With PBEsol, we obtain for ScAlN2 (R3m) (+1% biaxial strain in the (0001) plane) a ΔE vs. the undeformed cell of 2.368 meV per atom and an average in-plane normal stress (+ tensile, − compressive) of 3.159 GPa.
With SevenNet-0 (machine-learned potential), we obtain for Ba2ZnSbO6 (Fm-3m, no. 225) (remark: without LO-TO splitting) a top zone-centre optical mode of 576 1/cm.
With optPBE-vdW, we obtain for YAgP (P-6m2, no. 187) a lowest ω_opt(Γ) (< 0 if imaginary) of 49.16 1/cm.
Calculations on LiCo2Si (Fm-3m, no. 225) with AM05 yield a volume per atom of 9.8 Å³/atom.
With HSE06, we obtain for Zr2AgAl (P4/mmm, no. 123) (+0.5% [110] uniaxial strain) a lowest ω_opt(Γ) (< 0 if imaginary) of 112.2 1/cm.
With HSE12s, we obtain for V2Ag (Fmmm, no. 69) a lowest ω_opt(Γ) (< 0 if imaginary) of 63.23 1/cm.
Calculations on MgPb2SnTeS3 (Pm, no. 6) with r2SCAN yield a formation enthalpy of -0.73 eV per atom.
Calculations on Sn4GeTe5 (I4, no. 79) (+3.38% [100]/[001] shear strain) with HISS yield a computed E_g of 0.51 eV.
Calculations on WVTe4 (R3m, no. 160) (constrained to the WMoTe4 lattice) with LDA yield a computed E_g of 0.00 eV.
With r²SCAN+D3(BJ)+SOC, we obtain for Nb6WPt (I4/mmm, no. 139) a D(E) averaged from about 0.2 eV below to about 0.2 eV above E_F of 0.718 states/eV per atom.
With r2SCAN, we obtain for Ga2NSb (Pmc2_1, no. 26) (+2.4% [100] uniaxial strain, lateral dimensions fixed) an average nearest-neighbor distance ⟨d_NN⟩ of 2.177 Å, a shortest Sb–neighbor distance in the first coordination shell of 2.615 Å and a longest Sb bond length in the first coordination shell of 2.702 Å.
With r2SCAN, we obtain for HfV5 (P-3m1, no. 164) a volume per atom of 14.7 Å³/atom.
With r²SCAN+D3(BJ)-ATM, we obtain for WSe2 (P6_3mc, no. 186) a volume per atom of 21.0 Å³/atom. When WSe2 (P63/mmc) is measured, the volume is 20.26 Å³/atom (diffraction).
Calculations on NbCu (P6_3/mmc, no. 194) with r2SCAN yield a unit-cell parameter a of 4.009 Å, a length of lattice vector c of 4.688 Å, a crystal density of 7.961 g cm⁻³ and an average nearest-neighbor distance ⟨d_NN⟩ of 2.469 Å.
Calculations on PtNiSi4 (R-3m, no. 166) with HSE06 yield a computed E_g of 0.00 eV.
With HSEsol, we obtain for GaAlN2 (Pmmn, no. 59) (at a pressure of 2 GPa) a computed E_g of 3.49 eV.
With PBEsol, we obtain for LaScPt2Ga2 (P-3m1, no. 164) a formation enthalpy of -1.06 eV per atom.
With LDA+U, we obtain for Y2LuAuZn2 (P-3m1, no. 164) a D(E) averaged from about 0.2 eV below to about 0.2 eV above E_F of 0.775 states/eV per atom.
Calculations on Na2CuAsSe4 (I-42m, no. 121) with r2SCAN (remark: doubtful) yield an electron effective mass of 0.40 m₀.
With PBEsol, we obtain for Ba2PtSe (R-3m) (remark: doubtful) an electron effective mass of 0.30 m₀.
With PET-OMat-S (machine-learned potential), we obtain for Ni2CuIn (P4/mmm, no. 123) a volume per atom of 13.3 Å³/atom.
With PBE0, we obtain for SnSi3 (P-4m2, no. 115) a computed smallest direct gap of 1.739 eV.
With r2SCAN, we obtain for GaAl5SbAs5 (P3m1, no. 156) (-3% biaxial strain parallel to (0001)) a ΔE vs. the undeformed cell of 23.32 meV per atom and an average in-plane normal stress (+ tensile, − compressive) of -5.448 GPa.
Calculations on Zr3SiSe (Cmcm) (+1.6% biaxial strain in the (001) plane) with MACE-MPA-0 (machine-learned potential) yield a lowest ω_opt(Γ) (< 0 if imaginary) of 62.32 1/cm.
With LDA, we obtain for InAlGa2O6 (Cm) (remark: doubtful: it includes the strain energy of another functional's geometry) a formation enthalpy of -2.32 eV per atom.
Calculations on MgTlP (P4/nmm, no. 129) with r2SCAN yield a formation enthalpy of -0.37 eV per atom.
Calculations on WPd3 (I4/mmm) (-1% uniaxial strain along [110]) with HISS yield a D(E) averaged from about 0.2 eV below to about 0.2 eV above E_F of 0.426 states/eV per atom, a mean Fermi speed of 6.018 10⁵ m/s, a ΔE vs. the undeformed cell of 1.461 meV per atom and a uniaxial stress (+ tensile, − compressive) of -3.305 GPa.
Calculations on BaPdAgSnGe (Imm2) with PET-OMAD-S (machine-learned potential) (remark: without LO-TO splitting) yield a top zone-centre optical mode of 189 1/cm.
Calculations on BaCaAg2Sn2 (Imm2) (-2.25% biaxial strain in the (100) plane) with MACE-MPA-0 (machine-learned potential) yield a lowest ω_opt(Γ) (< 0 if imaginary) of 41.89 1/cm.
With r2SCAN, we obtain for Sc2PdCu (P4/mmm, no. 123) a computed E_g of 0.00 eV.
Calculations on LaSbS2F2 (Pmn2_1, no. 31) with optB88-vdW yield a computed E_g of 1.79 eV.
With r²SCAN+rVV10, we obtain for Ti4Si3Ge (C2/m, no. 12) a D(E) averaged from about 0.2 eV below to about 0.2 eV above E_F of 0.519 states/eV per atom.